crystal	symmetry	system	functional	remark	result	experimental value
Ga₂AlAsNP	C222₁, #20	-	PBEsol+D3(BJ)	doubtful: it includes the strain energy of another functional's geometry	E_f -0.42 eV atom⁻¹	-
MoC	F4̄3m, #216	(110) facet, 8.2 Å film	DFT-PBEsol	-	calculated energy gap 0.00 eV	bulk MoC (phase not stated): band gap = 0 eV (a metal, no gap)
B₄AlSbAs₄	Cm, #8	-	PET-OMAD-S (machine-learned potential)	-	Hill shear modulus 72.80 GPa; Hill-averaged Young's modulus 178.1 GPa; Γ-point frequency of the computational cell's topmost phonon branch 655.5 cm⁻¹; mixing energy relative to B₄AlSb₅ and B₄AlAs₅ in the Cm structure 3.345 meV per atom; Hill-averaged Poisson ratio 0.224; Vickers hardness (empirical model) 10.99 GPa	-
Ga₃P₂As	I4̄m2, #119	(100) facet, 3.9 Å film	DFT (LDA)	-	ionization potential (IP) 5.48 eV	-
In₄Se₃S	P3m1, #156	neutral native Se interstitial, 32-atom cell, from the pure elements	PBE+D3	doubtful: it includes the strain energy of another functional's geometry	defect formation enthalpy ΔHf 2.16 eV	-
C	-	sheet	DFT-PBEsol	doubtful: the k-mesh, or the interpolation on it, may be too coarse	mean 2D Young's modulus 199.9 N/m	-
InAs	-	thin (110)-oriented layer, about 9 Å thick, with Sb for the outermost As	DFT-PBE	-	nearest-neighbor distance averaged over all atoms 2.690 Å; thickness t measured between outermost atomic centres 7.643 Å; distance from a substituted site to the nearest host atom in the film 2.802 Å	-
GaAlBi₂	P3m1, #156	-	DFT-PBEsol	-	unit cell dimension a 4.472 Å; c lattice constant 7.357 Å; theoretical density 6.707 g/cm³; nearest-neighbor distance averaged over all atoms 2.742 Å; min. internuclear distance 2.742 Å	-
Pt₃PdGeSi₃	Pm, #6	neutral Pt vacancy (next to 1 Ge, 2 Pd, 2 Pt and 5 Si), 32-atom cell	DFT-r2SCAN	-	avg. 1NN radial relaxation around the defect (+ outward, − inward) -0.091 Å; greatest distance moved by any host atom 0.208 Å	-
zinc-blende InSb	F-43m	(110) surface, 11.7 Å film	BLYP	doubtful: it includes the strain energy of another functional's geometry	E_surf 0.25 J m-2	-
beta-Si₃N₄	-	neutral native N interstitial, 28-atom cell	AM05	-	calculated widest gap in the density of states around EF 2.008 eV; calculated energy separation between the highest filled and lowest empty states 0.429 eV	undoped Si3N4 (amorphous): band gap = 5.0 eV (298 K)
Co₃Ir	P6₃/mmc, #194	-	DFT-PBE	-	unit cell dimension a 5.136 Å; c lattice constant 4.124 Å; theoretical density 13.01 g/cm³; nearest-neighbor distance averaged over all atoms 2.524 Å; min. internuclear distance 2.513 Å	-
CdCuSe2	R3m	-	DFT-PBEsol	-	calculated energy gap 0.00 eV	-
Ga₂AlN₃	Imm2, #44	(010) facet, 9.5 Å film	HSE06@PBE	-	calculated smallest valence-to-conduction band gap at the same k-point 3.468 eV	Ga2AlN3 (alloy, P63mc): band gap = 4.09 eV (film, photoluminescence peak)
Si-I	-	-	WC	-	longitudinal sound velocity vl (polycrystalline) 8.742 km s⁻¹; shear sound speed (polycrystalline) 5.180 km s⁻¹; Debye temperature derived from elastic moduli 626.0 K	longitudinal speed of sound = 9 km/s (cubic), transverse speed of sound = 5845 m/s (diamond, 298 K), Debye temperature = 647 K (diamond, 0 K)
Bi₂O₂Te	I4/mmm, #139	-	DFT-PBE	-	volume 20.8 A^3/atom	-
ScTaC₂	R3̄m, #166	(112̄0) facet, 9.5 Å film	r2SCAN+SOC	-	near-Fermi-level density of states (DOS, window half-width ≈ 0.2 eV) 0.219 states/eV per atom	-
ZrTiSi₂	Pmn2₁, #31	(010) facet, 6.8 Å film	DFT-PBEsol	-	E_vac − EF 2.25 eV	-
Ge₂Si₃C₅	R3m, #160	neutral Si vacancy (site 1 of 3), 40-atom cell	DFT (LDA)	doubtful	total spin moment per cell 0.251 μ_B; maximum local spin moment 0.055 μ_B	-
HfZrTi4N6	P-1	neutral N vacancy (next to 6 Ti), 24-atom cell, from the pure elements	MACE-MPA-0 (machine-learned potential)	-	defect formation enthalpy ΔHf 2.69 eV	-
RuFeCoSi	F-43m	-	DFT (LDA)	-	unit cell dimension a 5.664 Å; theoretical density 8.918 g/cm³; nearest-neighbor distance averaged over all atoms 2.452 Å; min. internuclear distance 2.452 Å	a = 5.77 Å (powder X-ray diffraction)
TiSnO₄	Cmmm, #65	(010) facet, 10.0 Å film	DFT-PBEsol	-	calculated energy gap 1.59 eV	-
HfTiGe₂Si₂	C2, #5	(100) facet, 8.7 Å film	revPBE	doubtful: it includes the strain energy of another functional's geometry	E_surf 1.39 J m-2	-
H₂Cd₂O₂BrCl	P3m1, #156	(112̄0) facet, 9.2 Å film	DFT-r2SCAN	doubtful: it includes the strain energy of another functional's geometry	E_surf 0.41 J m-2	-